Ba3HfZr2O9 in Cmmm, +3% biaxial strain in the (001) plane, other dimensions held
functional: HSE06@PBE
calculated band gap: 4.9 eV

MoSSe in P3m1
functional: B3LYP
calculated band gap: 0.0 eV
observed: MoSSe (Janus 1H monolayer, P3m1): optical gap 1.75 eV (monolayer, 77 K, photoluminescence)

HfSi4Ta2Ti in Pmmm, at 5 gigapascals
functional: DFT (PBEsol)
calculated band gap: 0.0 eV

AlGeLa3 in Pm-3m
functional: LDA+SOC
calculated band gap: 0.0 eV

indium monotelluride in C2/m, -3% (001) biaxial strain
functional: HSE06@PBE
remark: doubtful: the step to a band edge, which was taken from another method's bands, may not hold here
calculated band gap: 0.6 eV
observed: unstrained InTe (tetragonal TlSe-type, I4/mcm): band gap 0.4 eV (77 K, scanning tunnelling spectroscopy)

dinickel germanide in P63/mmc, at 20 gigapascals
functional: DFT (PBEsol)
calculated band gap: 0.0 eV

GeN8Si5 in Pm, uniaxial strain ∥ [100]: +0.8%
functional: HSE06@PBE
calculated band gap: 5.4 eV

Ge5Sn in I-4m2, uniaxial strain ∥ [001]: +0.75%
functional: DFT-LDA
calculated band gap: 0.0 eV

HInO2 in Pmn21
functional: GW (G₀W₀@PBE)
calculated band gap: 3.0 eV
observed: optical gap 3.7 eV (at an unstated temperature, by diffuse reflectance, on a powder)

FeNbO6Sn2 in Pmm2, uniaxial strain ∥ [010]: +1.6%
functional: rev-vdW-DF2
remark: doubtful: the gap is so narrow that the bands may be crossed or inverted
calculated band gap: 0.0 eV

CGeMoS in P-6m2
functional: PW91
calculated band gap: 0.0 eV

Na2O4SnZn in C2221, using the Na2ZnGeO4 cell parameters
functional: PBE+D3
remark: doubtful: it relaxed to a cell whose proportions differ from the given one's by over 8%
calculated band gap: 1.9 eV